First-principles data

H-phase Ti₂AlN, -0.5% biaxial strain in the (0001) plane
functional: r2SCAN+D3(BJ)
average volume per atom: 12.8 Å^3/atom

rhombohedral Ga₅N₂As₃ [R3m]
functional: hybrid DFT (HSE06)
average volume per atom: 18.0 Å^3/atom

tetragonal MgPb₂S₂Se [I4/mmm], at 4 GPa
functional: PET-OMAD-S (machine-learned potential)
average volume per atom: 22.5 Å^3/atom

Hf2Ti2CN3 [P3m1]
functional: r2SCAN+SOC
average volume per atom: 10.8 Å^3/atom

trigonal La₂SSeH₂ [P3̄m1]
functional: PET-OMat-S (machine-learned potential)
average volume per atom: 18.9 Å^3/atom

CdHg3Te4 [Pmm2]
functional: DFT (PBEsol)
average volume per atom: 34.4 Å^3/atom

Cu2HgGeS2Te2 [C2]
functional: LC-ωPBE
average volume per atom: 23.0 Å^3/atom

Pb3Sn2S2Se3 [R3m], -0.5% biaxial strain in the (11-20) plane
functional: hybrid DFT (HSE06)
average volume per atom: 27.4 Å^3/atom

monoclinic Ge₄S₂SeTe [Cm], at 2 GPa
functional: DFT (PBEsol)
average volume per atom: 20.9 Å^3/atom

hexagonal La₂Pd₂GeAs [P6̄m2], at 1 GPa
functional: hybrid DFT (HSE06)
average volume per atom: 22.5 Å^3/atom

tetragonal ScCuS₂ [P4̄2₁m]
functional: GAM
average volume per atom: 18.5 Å^3/atom
experiment: ScCuS2 (P3m1): volume 18.40 Å³/atom (diffraction)

orthorhombic TaRu₂ [Cmmm]
functional: OFR2
average volume per atom: 14.8 Å^3/atom

orthorhombic BaO₃ [Aea2], at 5 GPa
functional: DFT (r2SCAN)
average volume per atom: 15.5 Å^3/atom

orthorhombic SnGe₈C₃ [Pmm2]
functional: DFT (PBEsol)
average volume per atom: 17.9 Å^3/atom

trigonal HgZn₃Se₄ [P3m1]
functional: PBEsol+U
average volume per atom: 23.3 Å^3/atom

Si [Ia-3], +1.5% uniaxial strain along [001]
functional: modified Tersoff (force field)
average volume per atom: 18.1 Å^3/atom
experiment: unstrained Si (Ia-3): volume 18.26 Å³/atom (diffraction)